DFT results

[PBE+D3(BJ)] ordered Ge₁.₅Si₁.₅N₄ in R3̄m: average electron effective mass = 0.35 m_0
[PBE] spinel cadmium aluminate: volume per atom = 11 Å³/atom
[PBE] Cd1 Sn1 Te3 in R3m, +3% uniaxial strain parallel to [11̄00]: density of states within about 0.2 eV of the Fermi energy = 0.577 states/eV per atom, E(ε) − E(0) = 2.922 meV/atom, uniaxial stress σ (positive in tension) = 1.114 GPa
[PET-MAD-S 1.6 (machine-learned potential)] Ge3Hf3N8 in Imm2: E_f = -0.9 eV atom⁻¹
[PBEsol] Bi2 Fe1 O6 Sc1 in R3, +1.2% uniaxial strain parallel to [0001]: largest on-site spin moment = 3.939 Bohr magnetons, E(ε) − E(0) = 0.515 meV/atom, uniaxial stress σ (positive in tension) = 1.367 GPa
[PET-OMat-S (machine-learned potential)] ordered AlP₀.₂₅Sb₀.₇₅ in Pmm2, (001)-plane biaxial strain: +2%, cell clamped out of plane (remark: without LO-TO splitting): maximum zone-center phonon frequency (no LO-TO splitting) = 366 cm^-1
[PBE] C4 Si3 Ta1 in P3m1: volume per atom = 11 Å³/atom
[rev-vdW-DF2] orthorhombic lanthanum scandate: energy per atom referenced to the P2/m structure = -209.3 meV/atom
[MACE-MPA-0 (machine-learned potential)] ordered In₀.₇₅Ga₀.₂₅As in R3m, (0001) plane strained biaxially by +0.8%: lowest zone-centre optic mode frequency (negative when imaginary) = 36.58 cm^-1
[mBJ] hexagonal potassium antimonide, (0001) plane strained biaxially by -1%: theoretical VBM–CBM gap = 1.7 eV; vs expt.: K3Sb (hexagonal, P63/mmc): band gap 1.1 eV (n-type photocathode)
[PBEsol] Ta10Ge5Si in Fmm2: E_f = -0.5 eV atom⁻¹
[PBE] PbSnSeTe in P4/mmm, -1% uniaxial strain along [110]: E(ε) − E(0) = 1.173 meV/atom, uniaxial stress σ (positive in tension) = -1.193 GPa
[PBE+D3(BJ)] Nb1 S3 Te1 V1 in P3m1: magnetic moment = 0.1 μB per atom
[PBEsol] ordered Hf₀.₂₅Zr₀.₇₅O₂ in I4̄2m, (110) plane strained biaxially by +0.75%: volume per atom = 11 Å³/atom
[rigid-ion Morse (force field)] magnesium chromite (MgCr₂O₄) in I4₁/amd, (001) plane strained biaxially by +1%: volume per atom = 11 Å³/atom; vs expt.: unstrained MgCr2O4 (I41/amd): volume 10.31 Å³/atom (diffraction)
[rev-vdW-DF2] ZrSi4C3Ge2 in P3m1: density of states within about 0.2 eV of the Fermi energy = 0.287 states/eV per atom
[r²SCAN+rVV10] molybdenum diselenide (MoSe₂), two-dimensional crystal, isotropic in-plane strain of +1%: theoretical VBM–CBM gap = 1.6 eV
[rigid-ion Morse (force field)] anatase-type SnO2 in I41/amd (remark: without LO-TO splitting): maximum zone-center phonon frequency (no LO-TO splitting) = 772 cm^-1; vs expt.: SnO2 (rutile, P42/mnm): highest zone-centre phonon 777 cm⁻¹ (single crystal, B2g mode)
[r2SCAN] Hf2NbN3 in Cmcm: volume per atom = 11 Å³/atom
[PBE] L11 CoPt in R3̄m, AFM, alternating (101̄1) planes: theoretical VBM–CBM gap = 0.0 eV; vs expt.: CoPt (phase not stated): band gap 0 eV (metallic, no gap)
[PET-OMat-S (machine-learned potential)] silicon carbide (SiC) in R3̄m (remark: without LO-TO splitting): maximum zone-center phonon frequency (no LO-TO splitting) = 952 cm^-1; vs expt.: SiC (3-layer polytype, F-43m): highest zone-centre phonon 795 cm⁻¹ (Raman)
[PET-MAD-S 1.6 (machine-learned potential)] C6 Nb1 Ta2 Ti3 in P3m1, (0001) plane strained biaxially by +2.4%: volume per atom = 11 Å³/atom
[r2SCAN] HfSi2C3 in P3m1: E_f = -0.2 eV atom⁻¹
[RPBE] C15 Laves phase BaPd₂ (remark: doubtful): density of states within about 0.2 eV of the Fermi energy = 0.251 states/eV per atom
[revPBE] Ti3NiSi8 in Cmmm, on the lattice of Co3NiSi8: density of states within about 0.4 eV of the Fermi energy = 0.492 states/eV per atom
[r²SCAN+rVV10] Se2 Te2 V1 Zr1 in Pm: magnetic moment = 0.2 μB per atom
[PBEsol] SnZrO3 in R3m: lattice constant a = 5.884 Å, unit-cell edge length c = 7.236 Å, ρ = 5.922 g cm⁻³, mean nearest-neighbour distance = 2.064 Å, shortest bond length from O to its first coordination sphere = 2.023 Å, longest center-to-vertex distance in the O coordination polyhedron = 2.226 Å
[PBEsol] CsSnI₂Br perovskite in P4/mmm, +0.75% uniaxial strain parallel to [100]: lowest zone-centre optic mode frequency (negative when imaginary) = -67.70 cm^-1
[PET-MAD-S 1.6 (machine-learned potential)] Ge3 N8 Si2 Zr1 in Pm: volume per atom = 12 Å³/atom
[PET-OMat-S (machine-learned potential)] Ir1 Ni3 Ru4 in Fmm2, (010) plane strained biaxially by -1%: E(ε) − E(0) = 3.905 meV/atom, mean in-plane normal stress in the tension-positive convention = -4.961 GPa
[PBEsol] LuAgNb4O12 in P-1: E_f = -2.6 eV atom⁻¹
[LDA] Ge2 Mg1 O3 in P4mm: average electron effective mass = 0.44 m_0